Benchmark for ThCrB4 (Pbam)

Volume: expt.: 10.76 Å³/atom (diffraction) | calculated: r2SCAN 10.75 Å³/atom